Compound & Space group & System & Method & Remark & Result & measured \\
\hline
EuCu2Ga2 & #129 & - & HSE12 & - & calculated E_gap 0.0 eV & - \\
Pd4In3Sn3 & #2 & - & DFT-r2SCAN & - & E_form -0.4 eV/atom & - \\
Ba3Mg6Pt3Ag2Au & Fmm2 & +3% biaxial strain in the (010) plane, other dimensions held & DFT-HSE06 & doubtful: the average over energy may be far from the value at the Fermi level itself, and can even change the other way & DOS within ~0.4 eV of EF 0.378 states/eV per atom & - \\
Hf3VC3N & #160 & - & DFT-PBEsol & - & DOS within ~0.2 eV of EF 0.231 states/eV per atom; Voigt–Reuss–Hill shear modulus 197.5 GPa; Young's modulus (Voigt–Reuss–Hill average) 475.1 GPa; stiffness matrix element C11 519.8 GPa; stiffness matrix element C12 125.6 GPa; stiffness matrix element C13 151.8 GPa & - \\
CsRbZnH4 & #63 & - & DFT-HSE06 & - & calculated E_gap 2.5 eV & - \\
PbCdSe2 & P4/mmm & - & DFT-r2SCAN & - & calculated E_gap 0.0 eV & - \\
Cd3Hg3S4Te2 & P3m1 & - & Stillinger-Weber (force field) & - & volume per atom 28 Å³ per atom & - \\
NiO & #64 & on the lattice of CuO & DFT-r2SCAN & - & max. atomic spin moment ms 1.670 Bohr magnetons & unstrained NiO (Fm-3m): ordered moment 1.77 μB (for Ni) \\
In2O3 & #12 & -3% biaxial strain in the (001) plane & BLYP+D3(BJ) & - & calculated Eg (direct) 0.900 eV & unstrained In2O3 (Ia-3): band gap 2.93 eV (single crystal, photoelectron spectroscopy) \\
In2Al5P3As4 & #160 & at 3 GPa & DFT-r2SCAN & - & volume per atom 22 Å³ per atom & - \\
Pb2LaBiO6 & #12 & - & DFT-r2SCAN & - & K0 85 GPa & - \\
IrPb2 & C2/m & - & DFT-r2SCAN & - & density ρ 14.32 g/cc; average nearest-neighbor distance 2.818 Å; cell length a 10.13 Å; lattice parameter b 4.018 Å; c-axis lattice parameter 8.100 Å; conventional unit-cell parameter β 121.4 degrees & - \\
TiRhCu2 & I4/mmm & +3% uniaxial strain along [100] & DFT-HSE06 & - & DOS within ~0.2 eV of EF 0.299 states/eV per atom; mean magnitude of the group velocity on the Fermi surface 5.623 10⁵ m/s & - \\
Mg4Sn3GeN8 & #1 & - & MVS & - & calculated E_gap 2.4 eV & - \\
Ba2CaN2 & #139 & - & optB88-vdW & doubtful: it includes the strain energy of another functional's geometry & E_form -0.5 eV/atom & - \\
PuCoC2 & #38 & +0.75% biaxial strain in the (001) plane & DFT (LDA) & - & net spin moment 1.2 μB per atom & - \\
Rb3TcO4 & I-42m & - & RS-DDH & - & calculated E_gap 3.4 eV & - \\
TiPd2NiGe2 & #115 & - & DFT (LDA) & doubtful: it includes the strain energy of another functional's geometry & E_form -0.4 eV/atom & - \\
CSe2 & #136 & started as P41212 & DFT (LDA) & - & energy relative to the Pbcn phase 10.70 meV/atom & - \\
TiGeO4 & #82 & - & DFT-r2SCAN & - & calculated Eg (direct) 4.995 eV & - \\
GeBi2S2Te2 & Pmm2 & - & DFT-r2SCAN & - & E_form -0.1 eV/atom & - \\
Mo4VSTe9 & #8 & - & DFT (LDA) & doubtful: it includes the strain energy of another functional's geometry & E_form -0.3 eV/atom & - \\
C6H4F8N2O6 & #2 & at 0.5 GPa & r2SCAN+D3(BJ) & doubtful & CBM effective mass 8.25 m_0 & - \\
Au3AlSbBi & #11 & - & DFT-PBEsol & - & density ρ 12.23 g/cc; average nearest-neighbor distance 2.688 Å; cell length a 7.008 Å; lattice parameter b 4.163 Å; c-axis lattice parameter 8.933 Å; conventional unit-cell parameter β 98.81 degrees & - \\
BaNiF6 & #166 & +4.5% biaxial strain in the (0001) plane & AM05 & doubtful & hole eff. mass (directional harmonic avg.) 6.590 m_0 & - \\
Ba2LiAg3Sn4 & P-4m2 & - & PET-OMat-S (machine-learned potential) & without LO-TO splitting & highest Γ-point phonon frequency 290 cm⁻¹ & - \\
TiCr2AlC2 & #194 & at 20 GPa & DFT (LDA) & - & net spin moment 0.0 μB per atom & - \\
TaRh6Al5 & #65 & - & SCAN+rVV10 & doubtful: it includes the strain energy of another functional's geometry & E_form -1.1 eV/atom & - \\
Nb2VW3 & #123 & - & MACE-MPA-0 (machine-learned potential) & - & stiffness matrix element C44 54.40 GPa; Hill-averaged Poisson ratio 0.367; aggregate compressional wave velocity VP 5.323 km/s; polycrystalline transverse sound velocity 2.441 km/s; θD from elastic constants 322.8 K & - \\
YAgTe2 & #164 & - & AM05 & - & K0 57 GPa & - \\
Co2PdPt4 & #107 & on the lattice of Co2PdNi4 & DFT-PBEsol & - & net spin moment 0.5 μB per atom & - \\
Nb3SnS6 & #182 & - & DFT-HSE06 & - & DOS within ~0.4 eV of EF 0.248 states/eV per atom & - \\